DFT results

Li2O [Fm-3m]
functional: SCAN
volume: 7.9 Å³/atom
experiment: volume 8.26 Å³/atom (diffraction)

CaIrO3 (calcium iridate) [Cmcm, #63]
functional: revPBE
volume: 11.9 Å³/atom
experiment: volume 11.31 Å³/atom (293 K, diffraction)

CsGeI3 [R3m]
functional: vdW-DF3-opt2
volume: 41.6 Å³/atom
experiment: volume 42.79 Å³/atom (293 K, diffraction)

MnRu2Ge [Fm-3m, #225]
functional: DFT (LDA)
volume: 12.7 Å³/atom

C15 Co2Ta
functional: PBE+D3
volume: 12.3 Å³/atom
experiment: volume 12.59 Å³/atom (diffraction)

rutile zinc fluoride [P42/mnm, #136]
functional: revTPSS
volume: 11.8 Å³/atom
experiment: volume 11.55 Å³/atom (diffraction)

C49 zirconium disilicide
functional: PET-OMATPES (a learned potential that was trained on r²SCAN), at its own relaxed structure and not DFT's
volume: 16.8 Å³/atom
experiment: volume 16.71 Å³/atom (diffraction)

Cs2HfF6 (cesium hexafluorohafnate) [P-3m1, #164]
functional: rev-vdW-DF2
volume: 19.5 Å³/atom
experiment: volume 19.65 Å³/atom (diffraction)

Ti5Si3 (pentatitanium trisilicide) [P63/mcm, #193]
functional: BLYP
volume: 16.1 Å³/atom
experiment: volume 15.57 Å³/atom (diffraction)

chalcopyrite ZnGeP2 [I-42d]
functional: optB86b-vdW
volume: 20.1 Å³/atom
experiment: volume 20.05 Å³/atom (diffraction)

β-germanium nitride [P63/m, #176]
functional: PET-OMATPES (a learned potential that was trained on r²SCAN), at its own relaxed structure and not DFT's
volume: 12.4 Å³/atom

Mo3Sb7 (molybdenum antimonide) [Im-3m, #229]
functional: LAK
volume: 23.3 Å³/atom

BiO(IO3) (bismuth oxyiodate) [Pca21, #29]
functional: r²SCAN0
volume: 14.9 Å³/atom
experiment: volume 14.96 Å³/atom (296 K, diffraction)

Cd4As2Br3 [Pa-3]
functional: B3LYP
volume: 31.4 Å³/atom
experiment: volume 27.95 Å³/atom (150 K, diffraction)

K2PdSe10 [Pbam]
functional: MS2
volume: 30.1 Å³/atom

B2 IrY
functional: rVV10
volume: 20.7 Å³/atom
experiment: volume 19.65 Å³/atom (diffraction)